First-principles data

* MgAg2SiS4 (I-42m): r2SCAN formation energy -0.77 eV/atom
* Mg3Zn4S5Se2 (R3m): SevenNet-0+D3(BJ) (machine-learned potential) lowest optical-branch frequency at the BZ center (negative for an imaginary mode) 29.84 cm-1
* BaHgO2 (P6_3/mmc): r2SCAN cell volume per atom 23.8 A^3/atom [experiment: BaHgO2 (P6322): volume 20.59 Å³/atom (diffraction)]
* Ca3HfZr2Bi6 (C2/m): LDA (remark: doubtful: it includes the strain energy of another functional's geometry) enthalpy of mixing ΔH_mix from the R-3m end members CaZrBi2 and CaHfBi2 -0.221 meV/atom
* Mo2IrSi3 (P4/mmm), +2% biaxial strain in the (110) plane: HSE06 lowest optical-branch frequency at the BZ center (negative for an imaginary mode) 36.19 cm-1
* Zr2Se (P6_3/mmc), +1% (11-20) biaxial strain: HSE06 lowest optical-branch frequency at the BZ center (negative for an imaginary mode) 84.88 cm-1
* Ti5WGa2 (I4/mmm): PET-OMat-S (machine-learned potential) formation energy -0.29 eV/atom
* Mg2CdZnO4 (R3m), uniaxial strain ε = +3% along [0001]: DD-r2SCANH calculated Eg 3.68 eV
* GaAlN2 (Cm), uniaxial strain ε = +2.25% along [100]: HSE06 calculated smallest direct gap 4.136 eV
* wurtzite BP, +2.25% biaxial (11-20) strain at constant perpendicular cell length: LDA calculated Eg 0.86 eV [experiment: unstrained BP (F-43m): band gap 2.0 eV (298 K)]
* Ca2SnO4 (Imma): r2SCAN volumetric mass density 4.263 g/cm³, average nearest-neighbor distance ⟨dNN⟩ 2.128 Å, length of lattice vector a 6.473 Å, lattice parameter b 6.645 Å, c 9.523 Å, average distance from the Ca site to its first coordination shell 2.301 Å
* Ca3SiO (Imma): r2SCAN lowest optical-branch frequency at the BZ center (negative for an imaginary mode) 10.41 cm-1
* CoCu2In2 (P3m1), in the CoAu2In2 lattice: PBEsol calculated Eg 0.00 eV
* Sn2O (P-3m1): HSE06 lowest optical-branch frequency at the BZ center (negative for an imaginary mode) -191.4 cm-1
* TePI (P3m1): rVV10 cell volume per atom 30.6 A^3/atom
* InGa4P3As2 (Imm2): PBEsol CBM effective mass 0.06 mₑ
* Bi2O2S (P-3m1): MACE-MPA-0 (machine-learned potential) cell volume per atom 18.8 A^3/atom
* BaWF6 (Fm-3m): PBEsol formation energy -2.86 eV/atom
* Sc2AlHg (Fm-3m): PBEsol DOS near EF (about ±0.2 eV) 0.876 states/eV per atom, mean magnitude of the group velocity on the Fermi surface 2.621 10⁵ m/s
* ZrNi2Zn3 (P6/mmm): PBEsol cell volume per atom 13.8 A^3/atom
* HgTl2PbBr4 (C2/m): r2SCAN (remark: without LO-TO splitting) highest optical phonon frequency at Γ 126 cm-1
* Mg3CdZr4Zn4 (I4mm): SOGGA11 formation energy -0.14 eV/atom
* InAl4Sb5 (I-4m2), -1.6% biaxial strain in the (001) plane: r2SCAN lowest optical-branch frequency at the BZ center (negative for an imaginary mode) 41.78 cm-1, one-third of the trace of the high-frequency dielectric tensor 10.82, directionally averaged long-wavelength refractive index 3.289
* Pt3Se4TeS (Cm): r2SCAN+rVV10 cell volume per atom 21.3 A^3/atom
* Ca2ZnO3 (C2/m): r2SCAN lowest optical-branch frequency at the BZ center (negative for an imaginary mode) 91.68 cm-1
* Li3N (Pm-3m): LDA lowest optical-branch frequency at the BZ center (negative for an imaginary mode) 258.8 cm-1
* BaCdAg2Zn (F222): HISS lowest optical-branch frequency at the BZ center (negative for an imaginary mode) 48.09 cm-1
* BaCu2O2 (I4_1/amd): HSE06 calculated smallest direct gap 2.605 eV
* CsNa2BN2 (I4/mmm): rev-vdW-DF2 bulk modulus B 43 GPa
* AgTlS (P4/nmm): r2SCAN+rVV10 cell volume per atom 23.2 A^3/atom
* CuAgZnIn (F-43m): HSE06 DOS near EF (about ±0.2 eV) 0.161 states/eV per atom
* LuBO3 (Pmmn): r2SCANh calculated smallest direct gap 5.356 eV